Calculated properties

Ir4LaCa in F-43m (ISPIN = 1) was studied in r2SCAN, where its rigidity modulus equals 55 GPa and its Young's modulus equals 150 GPa. Within r2SCAN, VO2(M1) is found to have a relative increase in magnetic moments upon 1% volume expansion of 0.64 %. When UOCl3 (phase not stated) is measured, the formation enthalpy is -284.2 kcal/mol, or -2.465 eV/atom (298 K). UOCl3 in Cmcm was studied in r2SCAN+rVV10, where its heat of formation equals -2.44 eV per atom. VGa2Se4 in P-3m1 was studied in r2SCAN+rVV10, where its heat of formation equals -0.81 eV per atom. MoMnSr2O6 in Fm-3m was studied in PBEsol, where its net magnetization equals 0.12 μB/atom. Within r2SCAN, Mg2IrPt2Al in P4mm is found to have a heat of formation of -0.93 eV per atom. Within PBE, AlHSiO4 in P2/m is found to have a heat of formation of -2.33 eV per atom. U5ZrC3 in P3m1 was studied in r2SCAN, where its volumetric mass density equals 15.67 g/cc, its cohesion energy equals 6.50 eV per atom and its DOS at the Fermi level equals 1.24 per eV per atom. InBa3S4Br in P-43m was studied in HSE06, where its calculated smallest valence-to-conduction band separation at the same k-point equals 3.94 eV. CsFeF4 in Cmcm was studied in PBE, where its atomic volume equals 21.0 Å³ per atom. CrMnRbTe2 in I-4m2 was studied in r2SCAN, where its calculated energy band gap equals 0.75 eV. Within r2SCAN, TaFeGe in P4/nmm is found to have a volumetric mass density of 11.65 g/cc, a cohesion energy of 5.77 eV per atom and a DOS at the Fermi level of 0.40 per eV per atom. Within HSE06, Rb2Pb2Se3 in R3 is found to have a calculated energy band gap of 2.19 eV. Within r2SCAN, Ru2RaO6 in Fd-3m is found to have an atomic volume of 14.1 Å³ per atom. VTiLiO4 in Imma was studied in r2SCAN+U, where its atomic volume equals 10.5 Å³ per atom. Within r2SCAN, LaZnSi in I41md is found to have a rigidity modulus of 57 GPa and a Young's modulus of 139 GPa. Within HSE06+D3, PtPdBr4 in P4_1 is found to have a calculated energy band gap of 2.05 eV. Within r2SCAN+rVV10, ThOCl in R-3m is found to have a heat of formation of -3.18 eV per atom. In the lab, BiFeO3 (perovskite) shows a saturation moment per atom of 0.01 μB (in a saturating field, 5 K, weak ferromagnetism of canted antiferromagnet, epitaxial film, SQUID magnetometry). BiFeO3 in P31c was studied in r2SCAN+U, where its net magnetization equals 0.00 μB/atom. In experiments on IrSbAs (phase not stated), the band gap is 0.4 eV (ceramic, thermal gap, approximate, from data up to 800 K, resistivity vs temperature). IrSbAs in P2_1/c was studied in r2SCAN, where its calculated energy band gap equals 0.96 eV. TiVCN in P4/mmm was studied in r2SCAN, where its atomic volume equals 9.3 Å³ per atom. Within r2SCAN, Be3Ni4B in Im-3m is found to have an atomic volume of 8.4 Å³ per atom. RhK2O3 in Cmcm was studied in r2SCAN (remark: the magnetic order is undecided), where its maximum local magnetic moment equals 0.44 Bohr magnetons, its net magnetization equals 0.12 T, its abs(P(EF)) equals 100 % and its FM stabilisation energy against the most favourable competing order equals 3 meV per magnetic atom. TcMnBr6 in R-3 (double counting: following, kelvin: 600) was studied in PBEsol+DMFT at 600 K, where its relative spectral weight of the magnetic ions at the poorer edge of that gap equals 43 %. Within DD-r2SCANH with spin-orbit coupling, Rb2AuAlC6 in Pmm2 is found to have an excess of the smallest direct bandgap over the fundamental bandgap at the DD-r2SCANH level of 0.00 eV. Ag2Hf3O7 in P63 was studied in HSE06, where its calculated smallest valence-to-conduction band separation at the same k-point equals 3.70 eV, its calculated band gap including spin-orbit coupling equals 3.65 eV, its volumetric mass density equals 9.32 g/cc and its ΔE vs. competing phases equals 176 meV atom⁻¹. CuTiGeAs in P4/nmm was studied in PBE, where its volumetric mass density equals 6.96 g/cc, its ΔE vs. competing phases equals 45 meV atom⁻¹, its cohesion energy equals 4.30 eV per atom and its DOS at the Fermi level equals 0.23 per eV per atom. InCa2Li in Cmcm was studied in r2SCAN, where its net magnetization equals 0.00 μB/atom. TiMnAs in P4/nmm was studied in r2SCAN, where its volumetric mass density equals 6.81 g/cc, its cohesion energy equals 4.32 eV per atom and its DOS at the Fermi level equals 0.407 per eV per atom. BiRbO2 in C2/c was studied in r2SCAN+rVV10, where its rigidity modulus equals 17 GPa and its Young's modulus equals 44 GPa. When MnNaSb (P4/nmm) is measured, the ordered moment is 4.08 μB (for Mn, at 24 K, by neutron diffraction). MnNaSb in P4/nmm was studied in PBE, where its maximum local magnetic moment equals 3.73 Bohr magnetons, its net magnetization equals 0.00 T and its FM stabilisation energy against the most favourable competing order equals -337 meV per magnetic atom. BaTc2As2 in I4/mmm was studied in r2SCAN, where its volumetric mass density equals 7.30 g/cc, its cohesion energy equals 4.69 eV per atom and its DOS at the Fermi level equals 0.515 per eV per atom.